Computed values

BAs (P63/mmc), 2D sheet, 4-layer stack / rev-vdW-DF2 / E_vac − E_VBM 5.15 eV
ordered Cd0.75Zn0.25Te0.5S0.5 (Cmm2) / DFT (PBEsol) / V/N 27.7 Å3/atom
TiNbO4 (Cmmm), (010) slab, film 10.2 angstroms in thickness / WC (remark: doubtful: it includes the strain energy of another functional's geometry) / E_surf 0.73 J/m2
HfSSe (P3m1), 2D sheet, 3-layer stack / DFT-LDA / cleaving energy 0.22 J/m2
Bi2InSbTe3Se3 (Cm) / PET-OMat-S+D3(BJ) (machine-learned potential) / V/N 29.7 Å3/atom
CdHgTe2, (11-20) film, about 9 Å thick ({110} on the underlying cubic axes), with Se for the outermost Te / HSE06 hybrid DFT / E_vac − E_VBM 5.78 eV
RuNiSi4, (101) film, about 13 Å thick ({111} on the underlying cubic axes) / DFT-LDA / workfunction 5.11 eV
chalcopyrite GaP0.5As0.5 (I-42d), (110) slab, film 13.7 angstroms in thickness / PBE+D3 / E_vac − E_VBM 5.10 eV
CuPt-ordered In0.5Ga0.5As, (11-20) slab, film 4.2 angstroms in thickness / RPBE / E_vac − E_VBM 4.96 eV
α-Li3AlH6, point defect Hg_Al (site 2 of 2), site fraction 1/4 / DFT (PBEsol) (remark: doubtful: the moment doesn't fit the electron count, so bands are partly filled on this k-mesh) / total spin magnetic moment of the cell 0.852 μ_B / largest on-site spin moment 0.100 μ_B
HfGe2 (Cmcm) / vdW-DF / density of states within about 0.2 eV of the Fermi energy 0.245 states/eV per atom
TiRu2Cu (P4/mmm) / DFT-LDA / density of states within about 0.2 eV of the Fermi energy 1.136 states/eV per atom / Fermi velocity averaged over the Fermi surface 3.319 10⁵ m/s
YNi2B2C (I4/mmm), (100) slab, film 7.0 angstroms in thickness / DFT (PBEsol) / workfunction 4.18 eV
D023 ZrAl3 (I4/mmm), (100) surface, 6.0 Å film / DFT (PBEsol) / E_surf 1.89 J/m2
Bi2Te3 (R-3m) / PBE0@PBE / calculated smallest direct gap 0.953 eV; vs observed: smallest direct gap 0.18 eV
ordered Zr0.5Hf0.5O2 (I-4m2), (100) slab, film 8.1 angstroms in thickness / DFT (PBE) / E_vac − E_VBM 6.72 eV
LaIn3 (Pm-3m) / DFT (PBEsol) / density of states within about 0.4 eV of the Fermi energy 0.473 states/eV per atom
CuAgBr2 (R3m), (11-20) slab, film 8.1 angstroms in thickness / PBE+D3(BJ) / E_vac − E_VBM 5.28 eV
Rb3CuO2 (P21/c), point defect Ba_Rb (site 2 of 3), site fraction 1/12 / MACE-MPA-0 (machine-learned potential) / substitution energy -1.19 eV
TaNb3P4 (C2) / DFT (PBEsol) / bulk modulus K 206 GPa
CdCl2-type NiI2 / DFT-LDA (remark: not the ground state; doubtful: it includes the strain energy of another functional's geometry) / ΔH_f -0.37 eV atom⁻¹; vs observed: formation enthalpy -96.4 kJ/mol (at 298 K, from a review of thermodynamic data)
ordered W1.5Mo0.5S3O (Cm) / HSE03 / calculated E_gap 1.24 eV
Ti2HfCN2 (Imm2), (010) slab, film 4.3 angstroms in thickness / DFT (PBEsol) / workfunction 2.81 eV
ordered Hg0.6Zn0.4Se0.2Te0.8 (Cm), (010) slab, film 9.0 angstroms in thickness / DFT (PBE) / E_surf 0.13 J/m2